crystal; space group; system; functional; remark; result; experimental value
C6H18N8O6S2; P-1; -3.6% biaxial strain in the (001) plane, other dimensions held; rVV10; -; electron effective mass m* 2.21 m0; -
SrPdIrAl5; Imm2; -; r2SCAN; -; Θ_D (elastic) 346.5 K; -
CaSi2O5; C2/c; on the lattice of CaGe2O5; HSE06; -; calculated E_g (direct) 5.794 eV; -
MnFeNi4; Pmmm; -; PBEsol; -; "electronic DOS in a window of about ±0.2 eV centered on the Fermi energy 1.289 states/eV per atom; spin polarisation near the Fermi level 15.67 %; max. atomic spin moment m_s 2.591 Bohr magnetons"; -
Sr2PtAuIn12; I4/mmm; -; PBEsol; -; lowest zone-centre optic mode frequency (negative when imaginary) 32.64 cm-1; -
BaIn4Sb2; C2/m; -; r2SCAN; doubtful: it includes the strain energy of another functional's geometry; formation energy per atom -0.37 eV/atom; -
Ti3GeSi5; I4mm; -; PBEsol; -; formation energy per atom -0.44 eV/atom; -
Cs4TaNb3N8; P-4; -; MACE-MPA-0 (machine-learned potential); -; formation energy per atom -0.86 eV/atom; -
OsGaO4; P21/c; -; PBEsol; -; volume 10.4 Å^3/atom; -
C18H12ClN3O3; P-1; at 2 GPa; HSE06+D3(BJ); doubtful: the cell isn't fully relaxed; volume 9.0 Å^3/atom; C18H12ClN3O3 (P-1) at ambient pressure: volume 10.51 Å³/atom (293 K, diffraction)
SrMgAg2Au3; C2; -; r2SCAN; -; K_0 82 GPa; -
CsCl-type PbSe; -; -; SCAN+rVV10; -; formation energy per atom -0.31 eV/atom; PbSe (Fm-3m): formation enthalpy -102.9 kJ/mol (298 K)
W3NbSe8; P-6m2; -; GFN1-xTB (tight binding); -; K_0 54 GPa; -
NiW8; I4/mmm; -; EAM (force field); -; K_0 269 GPa; -
KLa2MnO5; Immm; spins up-up-down; HSE06; doubtful: the run may have ended in a false, metastable or unconverged electronic or spin state; "electronic DOS in a window of about ±0.4 eV centered on the Fermi energy 0.107 states/eV per atom; spin polarisation near the Fermi level 99.47 %; max. atomic spin moment m_s 3.469 Bohr magnetons; E − E(FM start) 135.5 meV per Mn atom"; -
CrPt5P; P4/mmm; -; MACE-MPA-0 (machine-learned potential); -; volume 15.3 Å^3/atom; -
BaIn2O4; R-3m; -; MACE-MPA-0+D3(BJ) (machine-learned potential); without LO-TO splitting; highest phonon wavenumber at q = 0 (without LO–TO splitting) 595 cm-1; -
Mg4SSe2Te; C222; +1.6% uniaxial strain along [001]; r2SCAN; -; calculated E_g (direct) 2.997 eV; -
MnFe4Pd2Ni; P4/mmm; +2.4% uniaxial strain along [100]; PBEsol+DMFT; -; "max. long-lived d moment (PM state) 3.419 Bohr magnetons; largest instantaneous d-electron local moment 3.622 Bohr magnetons"; -
NaLa2TlSe3S; P1; -; HSE06; -; formation energy per atom -1.79 eV/atom; -
Zn4Hg3Se3Te4; R3m; -; Stillinger-Weber (force field); without LO-TO splitting; highest phonon wavenumber at q = 0 (without LO–TO splitting) 312 cm-1; -
C14H14N4O6; P-1; -; LDA; -; calculated energy gap 1.87 eV; -
Ru11Si5; Pm-3m; -; MS-PBEl; -; calculated energy gap 0.00 eV; -
Cs3RhO4; I4/mmm; -; HSE06; -; calculated energy gap 1.24 eV; -